Calculated properties

In$_{3}$Al$_{2}$P$_{2}$Sb$_{3}$ (R3m, no. 160) by vdW-DF2 (remark: doubtful: it includes the strain energy of another functional's geometry) -> formation energy -0.2 eV/atom
CoRh2S4 (Fd-3m) by r²SCAN -> calculated band gap 0.0 eV
TlBr$_{2}$I (P6$_{3}$/mmc, no. 194) by LDA -> calculated smallest direct gap 1.767 eV
Sc$_{3}$NiGa$_{3}$Ge$_{2}$ (P$\bar{6}$2m, no. 189) by vdW-DF-cx -> density of states within about 0.2 eV of the Fermi level 0.531 states/eV per atom
CdIn$_{2}$SiO$_{6}$ (R3, no. 146), uniaxial [0001] strain of +4.5% by r²SCAN -> calculated band gap 1.8 eV
Fe2NiZnC (P4/mmm), spins parallel by r²SCAN -> magnetic moment 1.0 μB/atom
Mn$_{5}$C$_{3}$ (I4/mcm, no. 140) by GGA-PBEsol -> calculated band gap 0.0 eV
VAg$_{3}$ (Pm$\bar{3}$m, no. 221) by WC -> elastic Debye temperature 241.8 K
vanadium(II) selenide (VSe) (Cmcm, no. 63) by GGA-PBEsol -> largest spin moment on one atom 2.000 μB
CuPdNi$_{2}$Al$_{2}$ (Amm2, no. 38) by r²SCAN -> formation energy -0.4 eV/atom
Ag$_{2}$HgSnSTe$_{3}$ (Cc, no. 9) by r²SCAN -> mean distance from the Hg site to its 4 nearest neighbours 2.789 Å
SnGeBi4Se8, sheet, +1% biaxial strain in its plane by r²SCAN+D3(BJ) (remark: doubtful) -> work function 5.8 eV
MnCoPd2Fe8 (I4mm) by MACE-MPA-0 (machine-learned potential) (remark: without LO-TO splitting) -> highest zone-center phonon 241 cm-1
RuGaF$_{6}$ (R$\bar{3}$, no. 148) by SevenNet-l3i5 (machine-learned potential) -> shear modulus (Hill average) 30.68 GPa, Young's modulus (Hill average) 72.26 GPa, elastic constant C11 67.60 GPa, elastic constant C12 0.26 GPa, elastic constant C13 34.57 GPa, elastic constant C33 92.81 GPa
Sr$_{3}$MgO$_{4}$ (Pm$\bar{3}$m, no. 221) by MACE-MPA-0 (machine-learned potential) -> shear modulus (Hill average) 66.43 GPa, Young's modulus (Hill average) 160.1 GPa, elastic constant C11 187.4 GPa, elastic constant C12 42.03 GPa, elastic constant C44 62.56 GPa, Poisson's ratio (Hill average) 0.205
Cd3Mg2Se3Te2 (R3m), at 4 GPa by GGA-PBEsol -> density of states within about 0.2 eV of the Fermi level 0.154 states/eV per atom
NaAgZnSnS4 (I-4), +1% biaxial strain in the (100) plane by HSE -> volume 24 Å³/atom
Hf2CrMn (Fm-3m), -3% uniaxial strain along [111] by r²SCAN -> calculated band gap 0.0 eV
β-molybdenum digermanide (I4/mmm, no. 139) by r²SCAN -> density of states within about 0.2 eV of the Fermi level 0.157 states/eV per atom, mean Fermi velocity 4.256 10⁵ m/s, shear modulus (Hill average) 145.1 GPa, Young's modulus (Hill average) 341.5 GPa, elastic constant C11 329.4 GPa, elastic constant C12 109.1 GPa
Ca$_{2}$SnSiP$_{4}$ (I$\bar{4}$, no. 82) by GGA-PBEsol -> electron effective mass 0.63 m_e
delafossite AgInO2 (R-3m) by HSE -> volume 15 Å³/atom [observed: volume 14.63 Å³/atom (diffraction)]
Zn$_{2}$Si$_{2}$PSb$_{2}$As (C2, no. 5), (001) biaxial strain, ε$_{∥}$ = +4.5%, ε$_{⊥}$ = 0 by HSE -> mean distance to the nearest neighbour 2.469 Å, shortest distance from Si to its first shell of neighbours 2.357 Å, longest distance from Si to its first shell of neighbours 2.634 Å
Ce$_{2}$AsCl$_{2}$I (P4mm, no. 99) by LAK (remark: doubtful: it includes the strain energy of another functional's geometry) -> formation energy -1.9 eV/atom
YLuAu$_{6}$ (Pmm2, no. 25), uniaxial [001] strain of -0.75% by r²SCAN -> density of states within about 0.2 eV of the Fermi level 0.320 states/eV per atom, energy relative to the unstrained cell 0.353 meV/atom, uniaxial stress, positive in tension -0.840 GPa
Pb$_{2}$ZrO$_{4}$ (I4/mmm, no. 139) by HSE -> calculated smallest direct gap 2.842 eV
scheelite scandium orthovanadate by SCAN (remark: doubtful) -> electron effective mass 3.48 m_e
Re$_{5}$Fe (Cmmm, no. 65), cell parameters taken from Mn$_{5}$Fe by r²SCAN (remark: doubtful: two programs disagree under PBEsol) -> mean distance to the nearest neighbour 2.583 Å, mean distance from the Re site to its 12 nearest neighbours 2.644 Å
ruthenium(VIII) oxide (RuO$_{4}$) (C2/c, no. 15), external pressure of 2 GPa by HSE06+D3 -> calculated smallest direct gap 3.778 eV
Cd$_{4}$Zn$_{2}$S$_{3}$Te$_{3}$ (P3m1, no. 156) by AM05 (remark: doubtful: the gap is so narrow that the bands may be inverted) -> hole mass (harmonic mean over directions) 0.261 m_e
UNi$_{5}$ (F$\bar{4}$3m, no. 216), biaxially strained by +4.5% in the (111) plane by GGA-PBEsol -> energy relative to the unstrained cell 48.92 meV/atom, mean in-plane stress, positive in tension 13.09 GPa
AgCu$_{7}$ (P$\bar{6}$m2, no. 187), external pressure of 6 GPa by r²SCAN -> lattice constant a 4.062 Å, lattice constant c 7.234 Å, density 8.877 g/cm³, mean distance to the nearest neighbour 2.337 Å, shortest distance from Ag to its first shell of neighbours 2.345 Å, longest distance from Ag to its first shell of neighbours 2.659 Å
Hf$_{3}$Sn (Pm$\bar{3}$m, no. 221) by r²SCAN -> bulk modulus 118 GPa